Calculated properties

Q: What does rVV10 give for RuPd3Co2Si3 (Amm2, No. 38)?
A: The total magnetic moment per atom is 0.2 μ_B/atom.

Task: estimate the r²SCAN result for Co2Al3 (I4/mmm, No. 139) (pressure: 3 GPa).
Answer: total magnetic moment per atom 0.2 μ_B/atom

Q: What does r²SCAN give for alpha-MnMoO4-type CrVO4 (pressure: 3 GPa)?
A: The total magnetic moment per atom is 0.5 μ_B/atom.

Q: What does HSE06 give for cubic KMnCl3?
A: The total magnetic moment per atom is 0.0 μ_B/atom.

Q: What does optPBE-vdW give for Ti2FeCu9 (P4/mmm, No. 123) (remark: doubtful)?
A: The total magnetic moment per atom is 0.4 μ_B/atom.

Q: What does PBEsol give for Pu2SOBr2 (P-4m2, No. 115)?
A: The total magnetic moment per atom is 1.7 μ_B/atom.

Q: What does PBEsol+U+SOC give for EuCoZn3 (Pm-3m, No. 221) (pressure: 15 GPa)?
A: The total magnetic moment per atom is 1.4 μ_B/atom.

Q: What does PBEsol give for IrMn3Ag2 (Pm) (-3% biaxial strain in the (001) plane, other dimensions held)?
A: The total magnetic moment per atom is 0.5 μ_B/atom.

Q: What does PBEsol give for Ru3Co4Ni (Pm, No. 6)?
A: The total magnetic moment per atom is 0.6 μ_B/atom.

Q: What does PBEsol give for Co5NiIn6 (Cmmm, No. 65)?
A: The total magnetic moment per atom is 0.2 μ_B/atom.

Q: What does r²SCAN give for DyOF (R-3m)?
A: The total magnetic moment per atom is 1.7 μ_B/atom.

Q: What does PBEsol give for Fe3Cu2Co2 (C2/m, No. 12) (constrained to the Ru3Cu2Co2 lattice)?
A: The total magnetic moment per atom is 1.6 μ_B/atom.

In the lab, unstrained URhAl (P-62m) shows a saturation moment per atom of 0.35 μB (single crystal, 2 K, SQUID magnetometry).
Task: estimate the TM result for URhAl (P-62m) (+1.5% uniaxial strain along [0001]).
Answer: total magnetic moment per atom 0.7 μ_B/atom

Q: What does PBEsol give for Hf2MnSe4 (C2/m) (on the lattice of Hf2MnS4)?
A: The total magnetic moment per atom is 0.5 μ_B/atom.

Q: What does PBEsol give for PbVS3 (Cmc21, No. 36) (constrained to the BaVS3 lattice)?
A: The total magnetic moment per atom is 0.1 μ_B/atom.

Task: estimate the r²SCAN result for LiLa2FeO6 (R-3) (+1.5% uniaxial strain along [0001]) (remark: not the ground state).
Answer: total magnetic moment per atom 0.3 μ_B/atom

Task: estimate the PBEsol result for Cr5Fe (Cmmm, No. 65) (remark: doubtful: two programs disagree under PBEsol).
Answer: total magnetic moment per atom 0.3 μ_B/atom

Task: estimate the PBEsol+U result for In2MnZnF6 (Fm-3m, No. 225) (-2% [110] uniaxial strain).
Answer: total magnetic moment per atom 0.5 μ_B/atom

Q: What does PBEsol give for FePt2Cd (P4/mmm, No. 123)?
A: The total magnetic moment per atom is 0.9 μ_B/atom.

Q: What does LDA give for MnRhBi3 (Cmmm, No. 65)?
A: The total magnetic moment per atom is 0.8 μ_B/atom.

Q: What does rVV10 give for RhMnNi2Se8 (C2/m, No. 12) (pressure: 1 GPa) (remark: not the ground state)?
A: The total magnetic moment per atom is 0.2 μ_B/atom.

Task: estimate the rSCAN result for Ba3HfMn2O9 (P3m1).
Answer: total magnetic moment per atom 0.0 μ_B/atom

Task: estimate the LDA result for Mo8Co (I4/mmm).
Answer: total magnetic moment per atom 0.2 μ_B/atom

Task: estimate the r²SCAN result for Mn2Co3NiAu2N (Fmm2, No. 42) (ε_biax = -2.25% in the (001) plane, all other strains zero).
Answer: total magnetic moment per atom 1.4 μ_B/atom